DFT results

Within r2SCAN, Na4CuTeO6 in C2/m, monoclinic is found to have a ρ of 4.42 g/cm³ and an atomization energy per atom of 3.85 eV/atom.

Within PBE, EuPtGe3 in I4mm, tetragonal is found to have a ΔEf of -0.67 eV/atom.

ZnSc2S4 in Fd-3m was studied in HSE06, where its computed direct gap Eg^dir equals 1.59 eV, its ρ equals 3.25 g/cm³ and its formation energy with respect to competing phases equals 0 meV per atom. Experiment gives it a band gap of 2.07 eV (powder, diffuse reflectance).

ordered Mg0.8Zn0.2Zr in P4/mmm, tetragonal was studied in r2SCAN, where its ρ equals 4.67 g/cm³, its formation energy with respect to competing phases equals -2 meV per atom, its atomization energy per atom equals 3.74 eV/atom and its DOS at the Fermi level equals 0.68 per eV per atom.

Within r2SCAN+rVV10, EuNi2P4 in Fddd, orthorhombic (remark: the magnetic order is undecided) is found to have a maximum local magnetic moment of 6.74 Bohr magnetons, a magnetization of 0.00 T, a magnitude of the spin polarization at the Fermi level of 0.0 % and an E(lowest non-FM order) − E(FM) of -3 meV per magnetic atom.

MgInBr3 in C2/m, monoclinic (without spin polarization) was studied in r2SCAN+U+rVV10, where its ΔEf equals -1.28 eV/atom.

Mn2CdP2 in P-3m1, trigonal was studied in r2SCAN, where its cell volume per atom equals 18.2 Å³ per atom.

Ir2BeSi in R-3m, rhombohedral was studied in a learned potential, which relaxed it where DFT didn't, where its V (MLIP-relaxed) equals 11.79 Å³ per atom, its E_form (relaxed and evaluated with an ML potential) equals -0.614 eV/atom and its energy above hull after MLIP-only relaxation equals 89 meV per atom.

Within an optimally tuned hybrid with spin-orbit coupling, Cs2NaTlF6 in Fm-3m is found to have a computed band gap of 8.02 eV.

Within r2SCAN, Ra2SbSe in I41/amd is found to have a cell volume per atom of 46.6 Å³ per atom.

LiAgMnS2 in Fdd2, orthorhombic was studied in r2SCAN, where its magnetic moment per atom equals 0.00 μB/atom.

Within r2SCAN, Sc2ZrCl4 in P2_1/m, monoclinic is found to have a magnetic moment per atom of 0.00 μB/atom.

CuPt-ordered InSb0.5As0.5 in R3m, rhombohedral was studied in r2SCAN, where its magnetic moment per atom equals 0.00 μB/atom.

RbLu2AuO4 in P-3m1 was studied in HSE06, where its ΔEf equals -2.51 eV/atom.

U3SbO4 in P4/mmm, tetragonal was studied in r2SCAN, where its ρ equals 10.80 g/cm³, its atomization energy per atom equals 6.76 eV/atom and its DOS at the Fermi level equals 0.45 per eV per atom.

ordered Hg0.8Cd0.2S in P3_221, trigonal was studied in r2SCAN, where its ΔEf equals -0.34 eV/atom.